Computed values

[PET-OMat-S (machine-learned potential)] TaBiBa2O6 (R-3), -0.8% uniaxial deformation along [11-20] (remark: doubtful: the cells may differ in a second way, such as a distortion that only some of them made, so their differences needn't come from the stated change): mean atomic volume = 16.2 Å³ per atom
[SevenNet-l3i5 (machine-learned potential)] Zr3TaAl2C2 (P-3m1): mean atomic volume = 16.9 Å³ per atom
[PET-OMat-S (machine-learned potential)] Al3Ni2Ru4Ti3 (P-3m1), P-3m1 chemical order, 33% hetero-pairs: mean atomic volume = 13.7 Å³ per atom
[r2SCAN meta-GGA] AgAuLu (I4mm): mean atomic volume = 19.9 Å³ per atom
[GFN1-xTB (tight binding)] rhombohedral graphite (C): mean atomic volume = 8.6 Å³ per atom [experimental value: volume = 8.74 Å³/atom (diffraction)]
[r²SCAN+D3(BJ)] GaAlS2Se (Cmc21): mean atomic volume = 20.5 Å³ per atom
[PET-OMat-S (machine-learned potential)] Fe3Sr2O5 (Cmmm): mean atomic volume = 14.5 Å³ per atom
[rev-vdW-DF2] FeTiSe2F2 (Pm): mean atomic volume = 17.2 Å³ per atom
[rev-vdW-DF2] WHf2S4Se2 (Cm): mean atomic volume = 21.1 Å³ per atom
[HSE06 hybrid DFT] Bi2VZr3Ta3 (P-62m): mean atomic volume = 20.6 Å³ per atom
[GGA-PBEsol] GaZr4B (P4/mcc): mean atomic volume = 17.8 Å³ per atom
[HSE06+D3(BJ)] C6H16Al2Cl4N2 (P-1), at 1.5 GPa (remark: doubtful: the cell isn't fully relaxed): mean atomic volume = 10.2 Å³ per atom
[GGA-PBEsol] Sc4AsSb2Bi (P2/m): mean atomic volume = 23.6 Å³ per atom
[PET-OMat-S (machine-learned potential)] CuNiLa2Ge2 (P-6m2): mean atomic volume = 21.8 Å³ per atom
[PET-OMat-S+D3(BJ) (machine-learned potential)] BiZnPTe (R-3m), -1% biaxial strain in the (0001) plane: mean atomic volume = 24.7 Å³ per atom
[GGA-PBEsol] ordered Hf0.5Zr0.5NiAuAl (P3m1): mean atomic volume = 16.1 Å³ per atom
[MACE-MPA-0 (machine-learned potential)] Au2NiCo3Mn2N (Fmm2), -1.5% (001) biaxial strain: mean atomic volume = 12.2 Å³ per atom
[GGA-PBEsol] SrV2MoO8 (C2/m), -2.25% biaxial strain in the (010) plane: mean atomic volume = 14.4 Å³ per atom
[PET-MAD-S 1.6 (machine-learned potential)] CdSiCl6 (R-3): mean atomic volume = 22.1 Å³ per atom
[DFT-LDA] NiV7 (Im-3m): mean atomic volume = 12.2 Å³ per atom
[r²SCAN+D3(BJ)-ATM] C4H20Cl6Ir2O6 (P-1): mean atomic volume = 11.0 Å³ per atom
[r2SCAN meta-GGA] InCuSeS (C2), P1 chemical order, 50% hetero-pairs: mean atomic volume = 22.9 Å³ per atom
[PET-OMAD-S (machine-learned potential)] RuMo2Nb3 (Cmmm), +0.75% (001) biaxial strain: mean atomic volume = 16.2 Å³ per atom
[HSE06 hybrid DFT] ordered In0.875Ga0.125P0.625Sb0.375 (R3m), -0.75% (0001) biaxial strain: mean atomic volume = 27.9 Å³ per atom
[rev-vdW-DF2] SnNbHfS6 (Cm): mean atomic volume = 21.6 Å³ per atom
[SevenNet-l3i5 (machine-learned potential)] corundum-type Ta2Mg4O9, P-3c1 chemical order, 67% hetero-pairs: mean atomic volume = 11.2 Å³ per atom [experimental value: Ta2Mg4O9 (P-3c1): volume = 10.82 Å³/atom (diffraction)]
[GGA-PBEsol] coesite (SiO2), -0.8% uniaxial deformation along [001]: mean atomic volume = 11.6 Å³ per atom [experimental value: unstrained SiO2 (C2/c): volume = 11.38 Å³/atom (diffraction)]
[SG4] Zr2WRu3Si3 (Amm2), -3% biaxial strain in the (001) plane: mean atomic volume = 14.4 Å³ per atom
[EAM (force field)] Au4Zr (I4/m), -1% (001) biaxial strain: mean atomic volume = 18.8 Å³ per atom
[GGA-PBEsol] Cu5Ru (Cmmm), pressurized to 5 GPa: mean atomic volume = 11.5 Å³ per atom
[r2SCAN meta-GGA] MoSrS3 (Pm-3m), pressurized to 4.5 GPa: mean atomic volume = 20.6 Å³ per atom
[BEEF-vdW] PdFe3 (P2/m): mean atomic volume = 13.2 Å³ per atom [experimental value: PdFe3 (Pm-3m): volume = 13.91 Å³/atom (diffraction)]